DFT results

Nb4Rh (space group R-3m), neutral C interstitial, 35-atom cell by DFT-PBEsol => N(E) within ~0.4 eV of E_F 0.876 states/eV per atom
(100) VGeSb surface (space group P4/nmm), 3.6 Å film by DFT (LDA) => E_vac − E_F 4.57 eV
(001) pyrite palladium pernitride surface, 4.8 Å film by vdW-DF-C09 => E_vac − E_F 4.19 eV
Ba2Sr3InGa5 (space group P-6m2), La substituting for Sr (14-fold site), 1 in 12 by DFT-HSE06 => ΔE_sub -0.48 eV
SrCuInS3 (space group P21/m), (001) surface, 8.1 Å film by HISS => calculated bandgap energy 1.90 eV
(100) HfRuNiSi2 surface (space group I-4m2), 7.6 Å film by TM => N(E) within ~0.2 eV of E_F 0.679 states/eV per atom
ScNi8Au3 (space group R3m), neutral vacant Ni site (site 1 of 4), 36-atom cell by DFT-PBEsol => mean outward displacement of first-shell atoms from the defect site -0.072 Å, maximum change in position of a host atom 0.090 Å
Ru3PtGa4 (space group R-3m) by vdW-DF2 => calculated bandgap energy 0.00 eV
(110) K2LiInAs2 surface (space group Cmce), 9.9 Å film by TM => ionisation energy 3.53 eV
HfZr4Zn5 (space group P4/mmm) by HISS => N(E) within ~0.2 eV of E_F 0.184 states/eV per atom
Sc2IrCo (space group Fm-3m), neutral antisite Co on the Ir sublattice, 32-atom cell, from the pure elements by DFT-PBEsol => energy of formation 1.43 eV
(100) V2Pd3 surface (space group Cmcm), 13.5 Å film by MEAM (force field) => surface energy σ 2.06 J/m^2
V5RuGe2 (space group P-4m2) by DFT-HSE06 => N(E) within ~0.4 eV of E_F 0.397 states/eV per atom
ZrNi2In5 (space group I4/mmm), (100) surface, 4.3 Å film by SevenNet-l3i5 (machine-learned potential) => surface energy σ 0.74 J/m^2
CuAlSTe (space group I212121), substitutional Sn impurity at the Al site, 1 in 8 by DFT-HSE06 (remark: doubtful: it includes the strain energy of another functional's geometry) => ΔE_sub 2.37 eV
Be2Si2As3P (space group Pm) by DFT-r2SCAN => Hill shear modulus 63.07 GPa, isotropic Young's modulus in the Voigt–Reuss–Hill (VRH) scheme 151.1 GPa, E_mix (ref. BeSiP2 and BeSiAs2, both Pmn21) 2.032 meV per atom, Poisson's ratio ν_H in the Hill approximation 0.198, longitudinal acoustic velocity (polycrystalline average) 6.725 km/s, S-wave velocity of the polycrystalline material 4.128 km/s
SrPdAuAs2, (100) film, about 9 Å thick (on the ordered crystal's own axes) by DFT-PBEsol => unit-cell parameter a 4.461 Å, b lattice parameter 10.23 Å, average nearest-neighbor distance ⟨d_NN⟩ 2.651 Å, distance between the outermost atomic planes 6.875 Å
Y4CuZn2Ga (space group R-3m), Hg substituting for Zn, 1 in 8 by DFT-PBEsol => ΔE_sub -0.43 eV
Cu2CrS4 (space group P-42m) by DFT (LDA) (remark: doubtful: the gap is so narrow that the bands may be inverted) => conduction-band effective mass 1.87 m₀
(001) ThPt2 surface (space group I4/mmm), 7.2 Å film by SOGGA => E_vac − E_F 3.50 eV
(101) HfCuGe2 surface (space group P4/nmm), 10.4 Å film by DFT-HSE06 => calculated bandgap energy 0.00 eV; vs measured: bulk HfCuGe2 (P4/nmm): band gap 0 eV (a metal, no gap)
Sc3Ga3Al2N8 (space group P-4), neutral vacant N site (next to 1 Al, 2 Ga and 1 Sc), 32-atom cell, from the pure elements by DFT-HSE06 (remark: doubtful: it includes the strain energy of another functional's geometry) => energy of formation 3.99 eV
RhPdCuIn (space group F-43m) by DFT-HSE06 => N(E) within ~0.4 eV of E_F 0.187 states/eV per atom
Sc3AlAs4S16 (space group I-4) by r2SCAN+D3(BJ)-ATM => ω_max(Γ) of the simulation cell 470.5 cm^-1